First-principles data

[DFT-PBE] Sn3C2Ge in I-4m2 (remark: doubtful: it includes the strain energy of another functional's geometry): formation energy per atom = 0.61 eV atom⁻¹
[DFT-PBE] Li2SrTa2O7 in I4/mmm, -1.2% biaxial strain in the (001) plane: theoretical smallest direct gap = 2.718 eV; vs experiment: Li2SrTa2O7 (Cmcm): optical gap 3.9 eV (roughly, at an unstated temperature, by diffuse reflectance, on a powder)
[MACE-MPA-0 (machine-learned potential)] KCoF3 in P4/mmm, +1.6% uniaxial strain along [110], other dimensions held: energy difference ΔE with respect to the unstrained lattice = 1.023 meV per atom, applied uniaxial stress (σ > 0 for tension) = 1.422 GPa
[DFT-PBE] IrCuAl in C2/m, at 8 GPa: density of states within about 0.2 eV of the Fermi energy = 0.518 states/eV per atom
[PBE+D3(BJ)] WSeTe in P63mc, -2.25% biaxial strain in the (0001) plane, other dimensions held: energy difference ΔE with respect to the unstrained lattice = 14.67 meV per atom, direction-averaged in-plane stress σ_ip (positive for tension) = -5.017 GPa
[DFT (r2SCAN)] Mg2Zn3O5 in R3m (remark: doubtful: it includes the strain energy of another functional's geometry): formation energy per atom = -2.15 eV atom⁻¹
[DFT-PBEsol] Ga3BAs4 in R3m, on the lattice of In3BAs4: average nearest-neighbour interatomic distance = 2.431 Å, average distance from the Ga site to its 4 nearest neighbors = 2.563 Å
[vdW-DF-cx] t-Se, -3.6% biaxial strain in the (10-10) plane: volume = 23.8 Å³ per atom; vs experiment: unstrained Se (P3121): volume 26.10 Å³/atom (diffraction)
[optB88-vdW] ScGaSe2Te in R3m: formation energy per atom = -0.99 eV atom⁻¹
[SevenNet-0 (machine-learned potential)] Sc2Al5BN8 in P3m1: formation energy per atom = -1.28 eV atom⁻¹
[DFT (r2SCAN)] MnCoAl2 in P4/mmm: magnetic moment per atom = 0.62 μB per atom
[DFT-PBEsol] Ga3AlSb3As in R3m: formation energy per atom = -0.15 eV atom⁻¹
[PW91] BeY2As2Te in P-6m2: theoretical smallest direct gap = 1.598 eV
[DFT-PBE] ScHF2 in P4/mmm: frequency of the lowest Γ-point optical mode (negative values denote imaginary frequencies) = 106.3 cm-1, direction-averaged optical dielectric constant = 2.764
[vdW-DF2] SiO2 in Pna2_1, -1.5% biaxial strain in the (001) plane: energy difference ΔE with respect to the unstrained lattice = 1.538 meV per atom, direction-averaged in-plane stress σ_ip (positive for tension) = -1.103 GPa
[PET-OMAD-S+D3(BJ) (machine-learned potential)] TiSn3S4Se4 in P3m1: bulk modulus B = 46 GPa
[PET-MAD-S 1.6 (machine-learned potential)] Lu6ZnGeC2 in P4/mmm: modulus of rigidity (Hill average) = 70.44 GPa, E_Hill = 172.3 GPa, elastic modulus C11 = 214.1 GPa, elastic modulus C12 = 49.29 GPa, elastic modulus C13 = 47.64 GPa, elastic modulus C33 = 216.8 GPa
[DFT-PBE] PbZrO3 in Amm2 (remark: doubtful): D_calc = 7.666 g/cm^3; vs experiment: PbZrO3 (Pbam): density 8.3 g/cm³
[GFN1-xTB (tight binding)] WMoS4 in P-6m2, +0.5% biaxial strain in the (0001) plane (remark: doubtful: it relaxed to a cell whose proportions differ from the given one's by over 8%): conduction-band effective mass = 0.83 m0
[DFT-PBEsol] Ta2WMoAl12 in Pmmm, +4.5% shear strain between [001] and [010]: energy difference ΔE with respect to the unstrained lattice = 10.28 meV per atom, shear stress τ = 4.814 GPa
[DFT-PBEsol] MnFePtNi9 in Amm2, +4.5% uniaxial strain along [100]: maximum distance from Ni to its first-shell neighbors = 2.571 Å
[PBE+SOC] CaCl2-type CaBr2 in Pnnm, +2.4% biaxial strain in the (100) plane: conduction-band effective mass = 0.80 m0
[hybrid DFT (HSE06)] W2MoS6, sheet, +1% biaxial strain in its plane: theoretical smallest direct gap = 2.320 eV
[r2SCAN+rVV10] HfTiSi4N8 in Pm (remark: doubtful): conduction-band effective mass = 1.71 m0
[DFT-PBEsol] Co3PdTe4 in P2/m (remark: doubtful): density of states within about 0.2 eV of the Fermi energy = 0.941 states/eV per atom
[MACE-MPA-0 (machine-learned potential)] HfTaC2 in Cm, -2% biaxial strain in the (001) plane: energy difference ΔE with respect to the unstrained lattice = 22.30 meV per atom, direction-averaged in-plane stress σ_ip (positive for tension) = -15.62 GPa
[DFT-PBE] Y3V3Tl2C2 in P-4m2 (remark: doubtful): magnetic moment per atom = 0.21 μB per atom
[GFN1-xTB (tight binding)] Mo2Si5C7 in R3m, at 8 GPa: density of states within about 0.4 eV of the Fermi energy = 0.382 states/eV per atom
[DFT-PBEsol] TiFePt2Ni4 in Pmmm (remark: doubtful: it includes the strain energy of another functional's geometry): formation energy per atom = -0.41 eV atom⁻¹
[DFT (LDA)] Cu2AsBr in R3m: density of states within about 0.2 eV of the Fermi energy = 0.342 states/eV per atom, mean Fermi velocity ⟨v_F⟩ = 5.163 10⁵ m/s
[DFT-PBE] WMoO6, 2D slab, +1.5% biaxial strain in its plane: average nearest-neighbour interatomic distance = 1.777 Å, thickness excluding van der Waals radii = 6.289 Å, minimum first-shell distance around O = 1.671 Å
[DFT-PBE] LiLuO2 in I4_1/amd: formation energy per atom = -2.90 eV atom⁻¹